Computed values

MACE-MPA-0 (machine-learned potential) predicts that PtTl4 (Im-3m) (at 2 GPa) has a cell volume per atom of 29 Å3/atom.
PBEsol predicts that InSbSTe₂ (Pm, No. 6) (with the lattice vectors of BiSbSTe₂) has a calculated electronic band gap of 0.2 eV.
PET-OMAD-S (machine-learned potential) predicts that Ru2PtNi (P2/m) (at 12 GPa) has a cell volume per atom of 13 Å3/atom.
PET-OMat-S (machine-learned potential) predicts that MnCuO₂ (P1̄, No. 2) (+1.2% isotropic strain within the (100) plane) has a cell volume per atom of 12 Å3/atom. As measured, unstrained MnCuO2 (C2/m) has a volume of 11.38 Å³/atom (diffraction).
PBE predicts that VHfSi₄ (Amm2, No. 38) has an electronic density of states near the Fermi level (within about 0.2 eV) of 0.602 states/eV per atom.
r2SCAN predicts that ordered In₀.₅Al₁.₅O₃ (R3, No. 146) has a calculated minimum direct band gap of 4.514 eV.
PW91 predicts that HfMo (P-6m2) has an electronic density of states near the Fermi level (within about 0.2 eV) of 0.843 states/eV per atom.
MACE-MPA-0 (machine-learned potential) predicts that CoRuSi₄ (R3̄m, No. 166) (remark: doubtful: it relaxed to a cell whose proportions differ from the given one's by over 8%) has a lowest zone-center optical phonon frequency (negative if imaginary) of 85.96 cm^-1.